Q: What does r²SCAN give for rhombohedral Ca1 Ni2 Pd1 (R-3m, #166)?
A: The unit-cell edge length a is 5.020 Å and the c is 25.67 Å.

Q: What does r²SCAN give for a Ge<sub>Si</sub> center (3-fold site) in monoclinic Hf3 Ni2 Si4 (C2/m, #12) (1/12 substitution)?
A: The unit-cell edge length a is 9.606 Å, the lattice parameter b is 3.912 Å, the c is 7.588 Å, the mean distance between the dopant and its 3 nearest neighbours is 2.383 Å and the change in average atomic volume is 0.642 %.

Experiment gives CaS2C2O6F6 (R-3) a = 5.605 Å (synchrotron X-ray powder diffraction).
Q: What does HSE06+D3 give for CaS2C2O6F6 (R-3)?
A: The unit-cell edge length a is 5.444 Å, the c is 31.11 Å, the density ρ is 2.110 g/cm^3, the average nearest-neighbor distance is 1.440 Å and the average interlayer distance d is 10.37 Å.

Task: estimate the GGA-PBEsol result for tetragonal Fe2 Ga1 Ni1 (I4/mmm, #139).
Answer: unit-cell edge length a 3.472 Å and c 7.519 Å